First-principles data

Q: What does hybrid DFT (HSE06) give for SrGeBr (R-3m)?
A: The volume is 32.4 Å^3/atom.

Q: What does PET-OMat-S (machine-learned potential) give for Al<sub>3</sub>AgSc<sub>4</sub> (I4/mmm) (remark: doubtful: it relaxed to a cell whose proportions differ from the given one's by over 8%)?
A: The volume is 19.8 Å^3/atom.

Task: estimate the PET-OMAD-S (machine-learned potential) result for TiTa<sub>2</sub>C<sub>3</sub> (I4/mmm).
Answer: volume 10.6 Å^3/atom

Task: estimate the DFT (r2SCAN) result for SnGe3Se2Te2 (Cm).
Answer: volume 27.1 Å^3/atom

Measurements on AuSrSb (P63/mmc) find a volume of 27.40 Å³/atom (diffraction).
Task: estimate the hybrid DFT (HSE06) result for AuSrSb (Amm2).
Answer: volume 28.7 Å^3/atom

Q: What does hybrid DFT (HSE06) give for PtNiHf<sub>6</sub> (Pm-3)?
A: The volume is 19.4 Å^3/atom.

Task: estimate the hybrid DFT (HSE06) result for MoSi2-type AlCr<sub>2</sub>.
Answer: volume 12.2 Å^3/atom

Experimentally, TaS2 (Fmm2) has a volume of 35.06 Å³/atom (diffraction).
Q: What does DFT (LDA) give for 1T-TaS2 (P-3m1)?
A: The volume is 17.7 Å^3/atom.

Q: What does HSE03 give for NiCo<sub>7</sub>Ti<sub>4</sub> (P2/m) (5 GPa)?
A: The volume is 11.5 Å^3/atom.

Q: What does DFT (LDA) give for TiGaSi (Cmcm) (at 9 GPa)?
A: The volume is 13.5 Å^3/atom.

Task: estimate the r2SCAN+rVV10 result for Pd<sub>2</sub>RuCoSi<sub>2</sub> (P-4m2).
Answer: volume 13.5 Å^3/atom

Q: What does SOGGA give for RuW<sub>2</sub>Ta<sub>3</sub> (P4/mmm)?
A: The volume is 16.1 Å^3/atom.

Q: What does PET-OMAD-S+D3(BJ) (machine-learned potential) give for Ti2Sn3S7Se3 (P3m1) (+0.75% uniaxial strain along [11-20]) (remark: doubtful)?
A: The volume is 20.4 Å^3/atom.

Q: What does hybrid DFT (HSE06) give for CdZnO<sub>2</sub> (P4/mmm)?
A: The volume is 11.6 Å^3/atom.

Task: estimate the PET-MAD-S 1.6 (machine-learned potential) result for TaPdGe (P63mc).
Answer: volume 16.0 Å^3/atom

Task: estimate the PET-OMAD-S (machine-learned potential) result for AlGa<sub>2</sub>NP<sub>2</sub> (I-4m2).
Answer: volume 16.9 Å^3/atom

Q: What does MACE-MPA-0 (machine-learned potential) give for GaW<sub>2</sub>C (P6<sub>3</sub>/mmc)?
A: The volume is 13.1 Å^3/atom.

Q: What does PET-OMAD-S (machine-learned potential) give for MgGa2Se4 (P-42m)?
A: The volume is 24.8 Å^3/atom.

As measured, unstrained MnSe2 (Pa-3) has a volume of 22.02 Å³/atom (diffraction).
Task: estimate the rVV10 result for 1T-MnSe<sub>2</sub> (+0.75% (0001) biaxial strain).
Answer: volume 21.3 Å^3/atom

Task: estimate the DFT (PBEsol) result for HgPAs (R3m).
Answer: volume 23.9 Å^3/atom

Task: estimate the PET-OMAD-S (machine-learned potential) result for BaSrNH (R3m).
Answer: volume 21.0 Å^3/atom

Q: What does r2SCAN+D3(BJ) give for Mg2Al2Se3Te2 (P-3m1)?
A: The volume is 25.9 Å^3/atom.

Task: estimate the DFT (PBEsol) result for In3GaB2As6 (P3m1).
Answer: volume 22.1 Å^3/atom

Q: What does r2SCAN+rVV10 give for CoRuHf<sub>4</sub> (I422)?
A: The volume is 18.6 Å^3/atom.